DFT results

crystal  space group  case  functional  result  observed
Co2Pd5Pt intermetallic  I4/mmm, #139  -  r2SCAN  density ρ 12.27 g/cm³; mean NN distance 2.701 angstrom; lattice parameter a 5.402 angstrom; unit-cell parameter c 7.840 angstrom; average distance between Pt and its 12 nearest neighbours 2.725 angstrom; average distance between Pd and its 12 nearest neighbours 2.725 angstrom  -
CaAg2Sn3  P6/mmm  -  PBEsol  K0 57 GPa  -
AlB2-type niobium diboride  P6/mmm, #191  -  r2SCAN  lattice parameter a 3.101 angstrom; unit-cell parameter c 3.325 angstrom; density ρ 6.867 g/cm³; mean NN distance 2.008 angstrom; average distance between Nb and its 12 nearest neighbours 2.443 angstrom  a = 3.09, c = 3.31 Å (C32), density = 7 g/cm³ (ε, hexagonal, theoretical density from lattice)
InGaSb2Se2Te4  Pm  -  BEEF-vdW  volume per atom 31 Å³ per atom  -
CaAl3Zn intermetallic  I4mm, #107  -  PBEsol  C33 153.4 GPa; C44 57.09 GPa; isotropically averaged Drude plasma energy 4.658 eV; intraband plasma energy for polarisation parallel to the basal plane 5.436 eV; bare c-axis plasma frequency ωp,c 2.449 eV; direction-averaged resistivity scaling figure of merit (ρ0λ) 20.73 10⁻¹⁶ Ω m²  -
Na3Ag3As2 (sodium silver arsenide)  R-3m, #166  -  BLYP  harmonic mean of the directional hole effective masses 0.391 m_0  -
Ag2CdGeS2Se2  Fmm2, #42  -  mBJ  me* 0.21 m_0  -
silver indium telluride (AgInTe2)  I-42d, #122  +2.25% axial strain in the [110] direction  PET-MAD-S 1.6 (machine-learned potential)  volume per atom 34 Å³ per atom  unstrained AgInTe2 (I-42d): volume = 33.02 Å³/atom (diffraction)
V4C3O  Cmmm, #65  -  PBEsol  lowest optical-branch frequency at the BZ center (negative for an imaginary mode) 181.3 cm-1; λep 0.634; average distance an electron travels between collisions at 300 K 3.559 nm  -
Ti2NbC2Si  P63mc  -  PET-OMAD-S (machine-learned potential)  ΔHf -0.8 eV per atom  -
MgZn2CdSTe3  Pm, #6  -  PET-MAD-S 1.6+D3(BJ) (machine-learned potential)  ΔHf -0.8 eV per atom  -
Cs2FeCdC6N6  Fm-3m  at 4 GPa  LAK  volume per atom 19 Å³ per atom  -
Cs2KCo3Se6 (cesium potassium cobalt selenide)  C2/m, #12  ε_biax = +1.2% in the (100) plane  GW (G0W0 from PBEsol)  calculated band gap 0.9 eV  -
BaLuPd2P2 (barium lutetium palladium phosphide)  P-3m1, #164  cell parameters taken from BaLaPd2P2  HSE06  calculated band gap 0.0 eV  -
Pt5S3Se5Te2  P3m1, #156  4 GPa  optB88-vdW  volume per atom 20 Å³ per atom  -
LaAgNiZn intermetallic  R3m, #160  -  HSE06  calculated band gap 0.0 eV  -
Mg5Cu intermetallic  P-62m, #189  -  r2SCAN  ρλ along the c-axis 12.36 10⁻¹⁶ Ω m²  -
InGa5B2N8  R3m, #160  -  r2SCAN+SOC  volume per atom 11 Å³ per atom  -
MgSrRh4 intermetallic  F-43m, #216  -  PBEsol+DMFT  calculated band gap 0.0 eV  -
Ti2ZnN (titanium zinc nitride)  P63/mmc, #194  ε_biax = +1% in the (0001) plane  AM05  mean density of states in a window of roughly ±0.2 eV centred on EF 0.501 states/eV per atom; strain energy per atom 2.279 meV per atom; direction-averaged in-plane stress σip (positive for tension) 3.256 GPa  -
In4NP2Sb  P3m1, #156  -  r2SCAN  lattice parameter a 4.110 angstrom; unit-cell parameter c 13.73 angstrom; density ρ 5.432 g/cm³; mean NN distance 2.444 angstrom  -
AcAg2BS4  I222, #23  -2.4% axial strain in the [100] direction  HSE06  volume per atom 20 Å³ per atom  -
CrB-type CaSi  Cmcm  -3% uniaxial strain along [100]  SevenNet-0 (machine-learned potential)  lowest optical-branch frequency at the BZ center (negative for an imaginary mode) 125.5 cm-1  -
RbTaSI4  C2  -  PBEsol  ω_max(Γ) of the simulation cell 434.9 cm-1  -